Calculated properties

rhombohedral CrF3 (space group No. 167) was studied in PBE+D3 (remark: D3 may have made this false), where its heat of formation equals -2.65 eV/atom. When it is measured, the formation enthalpy is -1159 kJ/mol (298 K). Within PBE+D3, orthorhombic BaFeF4 (space group No. 36) is found to have a computed E_g (direct) of 0.54 eV. monoclinic KClO3 (space group No. 11) was studied in DFT (r2SCAN), where its cell volume per atom equals 17.1 A^3/atom. As measured, it has a volume of 17.05 Å³/atom (diffraction). chalcopyrite ZnSiAs2 was studied in B3LYP, where its static dielectric constant κ equals 12.5. Within DFT (r2SCAN), MnP-type PdGe is found to have a lattice parameter a of 5.804 Å, a b of 3.564 Å and a length of lattice vector c of 6.295 Å. Experiment gives PdGe (Pnma) a = 5.8, b = 3.5 Å (powder, X-ray diffraction, on the paper's own axes). trigonal CaZn2N2 (space group No. 164) (structure relaxed at the r²SCAN level) was studied in mTASK, where its computed E_g (direct) equals 1.60 eV. In experiments on it, the band gap is 1.8 eV (trigonal P-3m1, powder, 300 K, diffuse reflectance). tetragonal LaCuOSe (space group No. 129) was studied in rVV10, where its cell volume per atom equals 18.8 A^3/atom. In the lab, it shows a volume of 18.19 Å³/atom (diffraction). tetragonal CuB2O4 (space group No. 122) (structure relaxed at the r²SCAN level) was studied in DFT (PBEsol) (remark: on the structure from r²SCAN, of the electrons alone, at long wavelengths), where its refractive index equals 2.26 and its double refraction equals 0.272. Experiment gives CuB2O4 (I-42d) a refractive index of 1.75 (at 589 nm) and a size of the birefringence of 0.0031 (at 800 nm, 293 K, static birefringence at the 1.55 eV probe energy). Gd3Ga5O12 garnet (structure relaxed at the r²SCAN level) was studied in hybrid DFT (HSE06), where its computed E_g (direct) equals 5.17 eV. When it is measured, the band gap is 5.7 eV (garnet, 298 K). Within revTPSS, trigonal CsTa3O6(SeO3)2 (space group No. 164) is found to have a cell volume per atom of 16.3 A^3/atom. Measurements on it find a volume of 15.47 Å³/atom (293 K, diffraction). Within BEEF-vdW, C15 ZrFe2 is found to have a bulk modulus B of 139 GPa. As measured, it has a bulk modulus of 129 GPa (polycrystal, sound velocities). Within HSEsol, wurtzite AlN (space group P63mc) is found to have a computed E_g (direct) of 5.68 eV. Measurements on it find a band gap of 6.2 eV (wurtzite, 300 K, direct). antifluorite Rb2O (space group No. 225) was studied in BEEF-vdW, where its cell volume per atom equals 28.1 A^3/atom. In the lab, Rb2O (Fm-3m) shows a volume of 25.52 Å³/atom (diffraction). rhombohedral BiFeO3 (space group No. 161) was studied in LAK, Reuss's bound, as under hydrostatic pressure, where its bulk modulus B equals 87 GPa. In experiments on BiFeO3 (R3c), the bulk modulus is 100 GPa (powder, synchrotron XRD in a diamond anvil cell at room temperature). Within LAK, L21 Rh2MnSn is found to have a lattice parameter a of 6.365 Å. Measurements on Rh2MnSn (Fm-3m) find a = 6.252 Å (diffraction). triclinic AgPd(IO3)3 (space group No. 2) was studied in PBE+D3, where its computed E_g equals 1.53 eV. PbCl2-type BaBr2 was studied in DFT (PBE), where its length of lattice vector c equals 10.053 Å. Experiment gives BaBr2 (Pnma) a = 8.276, b = 4.956, c = 9.919 Å (diffraction, on the paper's own axes). tetragonal LaB4 (space group No. 127) was studied in DFT (PBEsol), where its heat of formation equals -0.59 eV/atom. Within HISS, orthorhombic KIn(TeO3)2 (space group No. 62) (structure relaxed at the r²SCAN level) is found to have a computed E_g (direct) of 4.55 eV. roquesite (CuInS2) was studied in B3LYP, where its heat of formation equals -0.67 eV/atom. Experimentally, it has a formation enthalpy of -222 kJ/mol (give or take 0.034, from 902 to 1,110 K, by Knudsen-cell mass spectrometry). rock-salt KBr (space group Fm-3m) was studied in revPBE+D3, where its cell volume per atom equals 36.2 A^3/atom. Measurements on KBr (Fm-3m) find a volume of 35.94 Å³/atom (diffraction). Within r2SCAN with independent particles and HSE06's gap, chalcopyrite-type ZnGeP2 (structure relaxed at the r²SCAN level) (remark: at long wavelengths) is found to have a refractive index of 3.16 and a double refraction of 0.0217. In the lab, it shows a refractive index of 3.14 (at 2300 nm) and a size of the birefringence of 0.0397 (single crystal, long-infrared value). Within BEEF-vdW, pyrophanite (MnTiO3) (space group R-3) is found to have a cell volume per atom of 11.2 A^3/atom. Experimentally, MnTiO3 (R-3) has a volume of 10.89 Å³/atom (diffraction). perovskite GdMnO3 was studied in PBE0, where its cell volume per atom equals 11.6 A^3/atom. When GdMnO3 (Pnma) is measured, the volume is 11.59 Å³/atom (diffraction). monoclinic Pb4(BO3)2(SO4) (space group No. 14) was studied in r2SCAN0, where its computed E_g equals 5.25 eV. In experiments on it, the band gap is 4.03 eV (monoclinic). Within LAK, ZnSb2O6 (space group P42/mnm) is found to have a lattice parameter a of 4.717 Å and a length of lattice vector c of 9.377 Å. Experiment gives it a = 4.66, c = 9.24 Å (tetragonal). eskolaite (Cr2O3) was studied in DFT (PBE), where its cell volume per atom equals 9.7 A^3/atom. In the lab, it shows a volume of 9.64 Å³/atom (diffraction). 1T-TiTe2 (space group No. 164) was studied in rev-vdW-DF2, where its cell volume per atom equals 26.5 A^3/atom. When TiTe2 (P-3m1) is measured, the volume is 26.76 Å³/atom (diffraction). cubic GdIr2 (space group No. 227) was studied in r2SCAN0, where its magnetic moment per atom equals 2.38 μB/atom. In experiments on it, the saturation moment per atom is 2.3 μB (MgCu2 type, 0 K). Within revPBE+D3, ThCr2Si2-type BaPd2As2 is found to have a lattice parameter a of 4.438 Å and a length of lattice vector c of 10.295 Å. Experiment gives it a = 4.486, c = 10.315 Å (high-temperature form, ThCr2Si2 type). Within MS2, orthorhombic BaMnF4 (space group No. 36) (remark: in its own antiferromagnetic order) is found to have a magnetic moment per atom of 0.00 μB/atom. Within r2SCANh, Yb2CdS4 thiospinel (remark: in its own antiferromagnetic order) is found to have a magnetic moment per atom of 0.00 μB/atom.